PBEsol run on tetragonal CoAgAl₂ (#123), with the lattice vectors of CoCuAl₂ finished: nearest-neighbor distance averaged over all atoms = 2.450 Å, avg. NN distance at the Ag site (14 neighbors) = 2.739 Å
PBE run on orthorhombic ErFeB₄ (#55) finished: heat of formation = -0.64 eV atom⁻¹
PBEsol run on trigonal LaScSe₃ (#156) finished: heat of formation = -1.70 eV atom⁻¹
PBE run on orthorhombic titanium dioxide (#62), (010)-plane biaxial strain: +2% finished: V/N = 17.4 Å^3/atom; vs observed: unstrained TiO2 (P42/mnm): volume 10.39 Å³/atom (300 K, diffraction)
LDA run on tetragonal FeNi (#123), with the lattice vectors of FePt finished: electronic density of states near the Fermi level (within about 0.2 eV) = 0.886 states/eV per atom, Fermi-surface average of vF = 3.845 10⁵ m/s, spin polarisation near the Fermi level = -61.26 %, largest atomic spin magnetic moment = 2.818 Bohr magnetons; vs observed: unstrained Fe0.5Ni0.5 (alloy, Fm-3m): ordered moment 2.54 μB (single crystal, for Fe, 300 K, disordered, neutron scattering)
PET-MAD-S 1.6+D3(BJ) (machine-learned potential) run on AsSbSeTe2 (Cm) finished: heat of formation = -0.12 eV atom⁻¹
PBE run on SnSi11 (Cm) finished: V/N = 21.5 Å^3/atom
HSE03 run on zinc-blende indium antimonide, uniaxially strained by +2% along [001], zero transverse strain finished: calculated VBM–CBM gap = 0.00 eV; vs observed: unstrained InSb (ZnS type, F-43m): band gap 0.17 eV (298 K)
MACE-MPA-0 (machine-learned potential) run on tetragonal K₂Ca₂AsBi (#99) finished: V/N = 36.5 Å^3/atom
rev-vdW-DF2 run on orthorhombic WRe₃O₁₂ (#25) finished: density = 7.764 g/cc, nearest-neighbor distance averaged over all atoms = 1.821 Å, lattice parameter along the a axis = 3.772 Å, cell parameter along the b axis = 3.786 Å, lattice parameter c = 13.99 Å, avg. NN distance at the Re site (5 neighbors) = 1.886 Å
PBEsol run on AuGaSTe (Aem2) finished: calculated VBM–CBM gap = 0.00 eV
rSCAN run on SrAl2B2S7 (R32) finished: CBM effective mass = 0.96 m_0
LDA run on tetragonal AuAlO₂ (#123) (remark: doubtful: it includes the strain energy of another functional's geometry) finished: heat of formation = -1.29 eV atom⁻¹
CHGNet 0.3.0 (machine-learned potential) run on thortveitite-type lutetium pyrosilicate finished: V/N = 12.7 Å^3/atom; vs observed: volume 12.51 Å³/atom (293 K, diffraction)
LDA+SOC run on Cu2SnPAs (P4mm) (remark: doubtful) finished: electronic density of states near the Fermi level (within about 0.2 eV) = 0.341 states/eV per atom
MACE-MPA-0 (machine-learned potential) run on orthorhombic TiWO₅ (#31) finished: min. optical phonon freq. at Γ (imag. as negative) = 35.89 cm⁻¹